1. hexagonal BN (boron nitride) (space group P-6m2, hexagonal): r²SCAN+rVV10 calculated minimum direct band gap 5.05 eV; vs measured: BN (hexagonal (layered), P63/mmc): smallest direct gap = 6.42 eV (film, 300 K, photocurrent excitation spectroscopy)
2. monoclinic Ga15Ge4RhSb8Te4 (space group Cm, monoclinic), (10-1) face: DFT (r2SCAN) surface energy σ 0.55 J/m^2
3. monoclinic FeNbTe3 (iron niobium telluride) (space group P21/m, monoclinic): r²SCAN+rVV10 bulk modulus B 28 GPa
4. Ag16Al15SbSe8S24 (space group P1), (1-32) surface: DFT (r2SCAN) surface energy σ 0.47 J/m^2
5. monoclinic Cl4Mo3S7 (space group P21/c, monoclinic): hybrid DFT (HSE06) calculated band-gap energy 2.73 eV
6. tetragonal Ga2Se2Te (space group I41md, tetragonal): DD-r²SCANH with spin-orbit coupling calculated band-gap energy 2.70 eV
7. monoclinic K3LaO8P2 (space group P21/m, monoclinic): hybrid DFT (HSE06) calculated minimum direct band gap 6.90 eV
8. triclinic Co3Fe4O24P6 (space group P-1, triclinic), neutral O vacancy (V_O): r²SCAN+U change in total cell magnetization due to one vacancy 0.00 Bohr magnetons
9. triclinic CoIn3Al8Sb12 (cobalt indium aluminum antimonide) (space group P1, triclinic), (1-10) face: r²SCAN+rVV10 surface energy σ 0.82 J/m^2
10. hexagonal ZnMoN2 (zinc molybdenum nitride) (space group P63mc, hexagonal): r²SCANh calculated minimum direct band gap 2.04 eV, D_calc 7.55 g cm⁻³, decomposition energy (negative if stable) 6 meV per atom
11. CdI2-type zirconium ditelluride: r²SCAN+rVV10 exfoliation energy per unit area 21.28 meV/Å²
12. orthorhombic In2SnO5 (indium tin oxide) (space group Pnma, orthorhombic): DFT (r2SCAN) bulk modulus B 178 GPa
13. hexagonal Br2CdCsNO3 (space group P63/mmc, hexagonal): hybrid DFT (HSE06) calculated band-gap energy 4.80 eV
14. AgInSiS4 (space group I-4): DFT (r2SCAN) D_calc 3.71 g cm⁻³, decomposition energy (negative if stable) 2 meV per atom, cohesive energy 3.77 eV per atom
15. orthorhombic Hf2TiN (hafnium titanium nitride) (space group Immm, orthorhombic), (001) face: r²SCAN+rVV10 work function φ 3.57 eV
16. normal spinel magnesium aluminate: DFT (r2SCAN) E_f -3.25 eV per atom; vs measured: formation enthalpy = -2312.9 kJ/mol (cubic, 298 K)
17. tetragonal Pt-Al compound Pt8Al (space group I4/mmm, tetragonal), (411) face: DFT (r2SCAN) work function φ 5.38 eV
18. Yb3Ga5O12 (space group Ia-3d): hybrid DFT (HSE06) (remark: the magnetic order is undecided) largest atomic magnetic moment 0.98 Bohr magnetons, spontaneous magnetization 0.00 T, ferromagnetic stabilization energy relative to the lowest competing magnetic order 0.0 meV per magnetic atom
19. tetragonal Sc4O5 (scandium oxide) (space group I4/m, tetragonal), (100) face: DFT (r2SCAN) (remark: on (100), nearest to Sc) energy barrier for dissociating gaseous H2 on the surface (r²SCAN) 0.064 eV
20. monoclinic ZrNb5C5 (zirconium niobium carbide) (space group C2/m, monoclinic), (010) face: DFT (r2SCAN) adsorption energy of the undissociated NH3 molecule with the r²SCAN meta-GGA -0.97 eV
21. monoclinic AsSe4Te (space group C2/m, monoclinic), (100) face: r²SCAN+D3 work function φ 5.52 eV
22. orthorhombic CsDyS4Si (space group P212121, orthorhombic), (001) face: DFT (r2SCAN) (remark: 4f levels left out) ionization energy 3.93 eV
23. kochkarite (PbBi4Te7) (space group P-3m1): the study of doping limits (r²SCAN+rVV10, against HSE06's band edges) EC − EF at the n-type doping limit 0.166 eV, Fermi-level limit for hole doping, measured upward from the top of the valence band 0.19 eV
24. tetragonal La16RePd15Sb32 (lanthanum rhenium palladium antimonide) (space group I-42m, tetragonal): r²SCAN+rVV10 net magnetic moment μ 0.00 μB/atom
25. cinnabar (mercury sulfide) (space group P3221, trigonal), Bi dopant on a S site (Bi_S): the study of a defect (r²SCAN+rVV10, along one configuration coordinate) FWHM of the defect emission band at 300 K 0.34 eV, Huang–Rhys parameter S of the defect center 22.7
26. monoclinic As7Ca8F8Mg8NO32 (space group C2, monoclinic): DFT (r2SCAN) mean atomic volume 11.9 Å³ per atom
27. orthorhombic Zr-Cd-Tl compound Zr2CdTl (space group Cmmm, orthorhombic): DFT (r2SCAN) mean atomic volume 21.9 Å³ per atom
28. orthorhombic S2SeZn3 (space group Cmc21, orthorhombic): hybrid DFT (HSE06) calculated band-gap energy 3.15 eV
29. monoclinic Sc3In2Te6 (scandium indium telluride) (space group C2/m, monoclinic): r²SCAN+rVV10 lowest antisite pair formation energy 0.54 eV
30. orthorhombic Y3InO6 (yttrium indium oxide) (space group Ibca, orthorhombic): r²SCAN+rVV10 D_calc 5.51 g cm⁻³, cohesive energy 6.66 eV per atom
31. orthorhombic Hf4NiGe4 (hafnium nickel germanide) (space group Pnma, orthorhombic), (111) face, nonmagnetic calculation: DFT-PBEsol work function φ 4.21 eV
32. monoclinic Zr-Rh-Cu compound Zr2RhCu (space group P21/m, monoclinic): DFT (r2SCAN) calculated band-gap energy 0.00 eV